| Compound | Symmetry | Case | Functional | Remark | Result | expt. |
|---|---|---|---|---|---|---|
| lanthanum phosphate (LaPO$_{4}$) | I4$_{1}$/amd | - | SevenNet-l3i5 (machine-learned potential) | - | atomic volume 14 Å3/atom | LaPO4 (P21/c): volume 12.79 Å³/atom (diffraction) |
| HfZrN$_{2}$ | C2/m | - | PET-OMat-S (machine-learned potential) | - | ΔH$_{f}$ -1.8 eV per atom | - |
| SrAu$_{2}$ | P6/mmm | biaxial ε$_{∥}$ = -0.5%, (0001) plane | PBE+D3(BJ) | - | atomic volume 25 Å3/atom | unstrained SrAu2 (Imma): volume 24.15 Å³/atom (diffraction) |
| TaZn2 | Cmmm | - | PBEsol | - | lattice parameter a 3.749 Å; cell parameter along the b axis 12.11 Å; unit-cell edge length c 3.967 Å; density ρ 11.50 g/cc; mean nearest-neighbor separation 2.725 Å; distance from tantalum to the closest atom in its first coordination shell 2.730 Å | - |
| SiNb$_{2}$N$_{3}$ | P-3m1 | - | PBEsol+SOC | - | DOS within ~0.4 eV of E$_{F}$ 0.332 states/eV per atom | - |
| GaHO2 | - | sheet | HSEsol | - | calculated bandgap energy 4.2 eV | - |
| AgAuSe | P63/mmc | - | r2SCAN | doubtful: it relaxed to a cell whose proportions differ from the given one's by over 8% | ΔH$_{f}$ 0.1 eV per atom | - |
| K2BaGeO4 | I-4 | at 12 GPa | AM05 | - | m$_{h}$* (harmonic average over directions) 1.778 m0 | - |
| BST50 (BaSrTi$_{2}$O$_{6}$) | P4/mmm | under 1.5 GPa pressure | rev-vdW-DF2 | - | electron band mass 0.57 m0 | - |
| Lu$_{6}$Co$_{2}$Al | Immm | - | PBE | - | ΔH$_{f}$ -0.3 eV per atom | - |
| MgZnO$_{2}$ | P3m1 | - | PBEsol | - | energy difference ΔE with respect to the P-6m2 phase -4.23 meV atom⁻¹ | - |
| KLiTe | P4/nmm | +3% equibiaxial strain in (001), other strain components zero | r2SCAN+D3(BJ) | - | elastic strain energy 8.148 meV atom⁻¹; mean in-plane stress (negative in compression) 1.410 GPa | - |
| cadmium chromium selenide (CdCr$_{2}$Se$_{4}$) | Fd-3m | using the CuCr$_{2}$Se$_{4}$ cell parameters | PBE | - | maximum local spin moment 2.724 μB | - |
| TaMnRuAl | F-43m | -1.5% equibiaxial strain in (001), other strain components zero | LDA | - | magnetic moment 0.2 μB/atom | - |
| CsCl-type CoSi | Pm-3m | - | HSE06 | - | maximum local spin moment 1.034 μB | - |
| CdNiPCl | I-4m2 | - | r2SCAN | - | DOS within ~0.2 eV of E$_{F}$ 0.645 states/eV per atom | - |
| Lu2RhCoC2 | Pmmm | +1.5% biaxial strain in the (100) plane | PBEsol | - | first-shell Lu bond distance (max.) 2.493 Å; ε$_{zz}$ (z normal to the (100) plane) -0.509 % | - |
| LaScAl$_{2}$O$_{6}$ | R32 | - | PW91 | - | m$_{h}$* (harmonic average over directions) 1.008 m0 | - |
| SrSnHf$_{2}$O$_{6}$ | P4/mmm | under 4 GPa pressure | HSE06@PBE | - | calculated min. direct gap 4.249 eV | - |
| Li$_{2}$TaNbO$_{6}$ | Pmm2 | - | PBE | doubtful | m$_{h}$* (harmonic average over directions) 1.533 m0 | - |
| ScPb$_{2}$NbO$_{6}$ | Pmm2 | - | PBEsol | doubtful | electron band mass 0.91 m0 | - |
| HgClI | P-4m2 | - | SevenNet-l3i5+D3(BJ) (machine-learned potential) | doubtful: it relaxed to a cell whose proportions differ from the given one's by over 8% | ΔH$_{f}$ -0.6 eV per atom | - |
| TaNiSi | F-43m | - | LAK | without LO-TO splitting | highest-frequency Γ mode without LO–TO splitting 295 cm^-1 | - |
| NbNi3 | Pmmn | - | LDA | doubtful: it includes the strain energy of another functional's geometry | ΔH$_{f}$ -0.3 eV per atom | formation enthalpy -130 kJ/mol (give or take 0.049, by calorimetry) |